Computed values

crystal & symmetry & case & experiment & method & calculated smallest direct gap [eV] \\
\hline
ordered Ge$_{0.75}$Si$_{0.25}$O$_{2}$ & #3 & biaxial ε$_{∥}$ = -2.25%, (100) plane & - & HSE06@PBE & 4.961 \\
AsGaIn$_{2}$P$_{2}$ & #44 & - & - & GW (G0W0 from PBEsol) & 1.162 \\
cesium copper trichloride & #20 & (001) biaxial strain, ε$_{∥}$ = +1%, ε$_{⊥}$ = 0 & CsCuCl3 (hexagonal, P6122): optical gap 2.2 eV (film, 298 K, direct, UV-Vis Tauc plot) & DFT-PBEsol & 0.472 \\
magnesium tin nitride & #156 & external pressure of 16 GPa & MgSnN2 (alloy, Fm-3m) at ambient pressure: band gap 2.3 eV & DFT-HSE06 & 1.227 \\
ordered Mg$_{0.75}$Zn$_{0.25}$O & #123 & - & - & GW (G0W0 from PBE) & 5.678 \\
ordered Hf$_{0.5}$Zr$_{0.5}$O$_{2}$ & #115 & +3.6% [001] uniaxial strain & - & HSE06@PBE & 6.481 \\
ordered W$_{0.5}$Mo$_{0.5}$S$_{2}$ & - & two-dimensional structure & - & rSCAN & 1.808 \\
HfSiC2 & P63mc & - & - & PBE0 & 2.611 \\
ordered Al$_{0.25}$Ga$_{0.75}$As & #8 & - & Al0.25Ga0.75As (alloy, F-43m): band gap 1.81 eV (film, 300 K, direct, reflectivity) & r²SCAN+D3(BJ) & 1.233 \\
sodium tantalum niobium oxide (Na$_{2}$TaNbO$_{6}$) & #148 & - & - & GW (G0W0 from PBEsol) & 3.532 \\
zinc telluride & - & - & band gap 2.25 eV (sphalerite, at Γ) & DFT (LDA) & 0.840 \\
aluminum gallium zinc oxide (AlGaZnO$_{4}$) & #160 & - & - & DFT-HSE06 & 3.771 \\